Simulation summary

With DFT-PBEsol, we obtain for Ge3 N8 Zr3 in R3 a computed smallest direct gap of 2.292 eV.
With DFT-PBE, we obtain for intermetallic Co8Zn2Al3 in R3c a lattice parameter a of 7.011 angstrom and a c-axis lattice parameter of 22.06 angstrom.
Calculations on Ru2Ir2Co in R3m (+4.5% uniaxial strain along [0001]) with PET-OMat-S (machine-learned potential) yield a strain energy of 38.56 meV atom⁻¹ and a σ (uniaxial, tension positive) of 19.10 GPa.
With DFT-PBE, we obtain for Ba1 Ga2 O8 Si2 in P-3 (remark: doubtful) a reciprocal of the direction-averaged inverse hole effective mass of 8.001 m_0.
With DFT (LDA), we obtain for zirconium tungsten aluminum carbide (Zr3W3Al2C4) in P3m1 an average DOS within approximately ±0.4 eV of the Fermi level of 0.423 states/eV per atom.
With DFT-PBE, we obtain for intermetallic FeCoPtNi in Pmmm an average DOS within approximately ±0.2 eV of the Fermi level of 0.673 states/eV per atom, a spin polarization near the Fermi level of -41.00 % and a largest on-site spin moment of 2.842 μ_B.
Calculations on aluminum tantalum oxide (AlTaO4) in C2/m (+3% shear strain between [010] and [001]) with DFT-PBE yield a computed bandgap of 4.04 eV.
Calculations on Ge1 Ir1 Pt1 Si1 in Pm with DFT (LDA) (remark: doubtful: it includes the strain energy of another functional's geometry) yield a formation energy per atom of -0.60 eV atom⁻¹.
With DFT-PBEsol, we obtain for TaNbO5 in Pm (-1% biaxial strain in the (001) plane) a cell volume per atom of 13.6 Å^3/atom.
Calculations on I1 Lu1 O1 in P4/nmm with TASK yield a computed smallest direct gap of 5.338 eV.
With DFT-PBEsol, we obtain for intermetallic Cu6InBi in Pmm2 an average DOS within approximately ±0.2 eV of the Fermi level of 0.298 states/eV per atom.
With PET-MAD-S 1.6 (machine-learned potential), we obtain for intermetallic Ag2CuIn in P3m1 (-1.5% biaxial strain in the (0001) plane) a cell volume per atom of 17.1 Å^3/atom.
With DFT-r2SCAN, we obtain for InTe in P-6m2 (-1.5% biaxial strain in the (0001) plane) an electron effective mass m* of 0.34 m_0. In the lab, unstrained InTe (tetragonal, I4/mcm) shows an electron mass of 0.09 m_e.
Calculations on BaSrF4 in P4/mmm with DFT-PBE yield a total (electronic + ionic) dielectric constant of 8.6.
Calculations on Sc2 Se2 Te1 in R3m with MACE-MPA-0+D3(BJ) (machine-learned potential) (remark: without LO-TO splitting) yield a highest phonon wavenumber at q = 0 (without LO–TO splitting) of 265 1/cm.
With DFT-PBE, we obtain for cubic BaCl2 a cell volume per atom of 33.4 Å^3/atom. As measured, BaCl2 (Fm-3m) has a volume of 32.95 Å³/atom (diffraction).
With DFT-PBE, we obtain for BaSrRu2O6 in Imm2 (-0.5% biaxial strain in the (001) plane) a net spin moment of 0.38 Bohr magnetons per atom.
With vdW-DF-C09, we obtain for collinsite (Ca2MgH4P2O10) (+1% biaxial strain in the (001) plane) a reciprocal of the direction-averaged inverse hole effective mass of 2.977 m_0.
With DFT-r2SCAN, we obtain for Ag2 As2 Hg1 S6 Zn1 in P1 (on the lattice of Ag2CdHgAs2S6) a computed bandgap of 1.75 eV.
Calculations on lithium silver oxide (LiAgO) in I4/mmm with r2SCAN+D3(BJ)-ATM yield a min. optical phonon freq. at Γ (imag. as negative) of 57.08 1/cm.
With PBE+D3(BJ), we obtain for WZrS2Te2 in Pm (+1.6% uniaxial strain along [010]) a maximum first-shell Zr–neighbour separation r_max of 2.529 angstrom and a mean transverse strain ε_trans of -0.347 %.
With DFT-PBEsol, we obtain for zirconium tungsten ruthenium silicide (Zr3WRu2Si3) in Amm2 (+1.5% biaxial strain in the (100) plane, other dimensions held) an average DOS within approximately ±0.2 eV of the Fermi level of 0.375 states/eV per atom, a strain energy of 9.944 meV atom⁻¹ and an average of the two in-plane principal stresses (tension taken as positive) of 6.697 GPa.
Calculations on a 2D sheet of tin bismuth telluride (SnBi2Te4) with DFT-r2SCAN yield a valence band maximum below the vacuum level of 5.09 eV.
With PBE+D3(BJ), we obtain for magnesium tin oxide (MgSn3O4) in Cm (-1.2% uniaxial strain along [001]) a min. optical phonon freq. at Γ (imag. as negative) of 32.67 1/cm.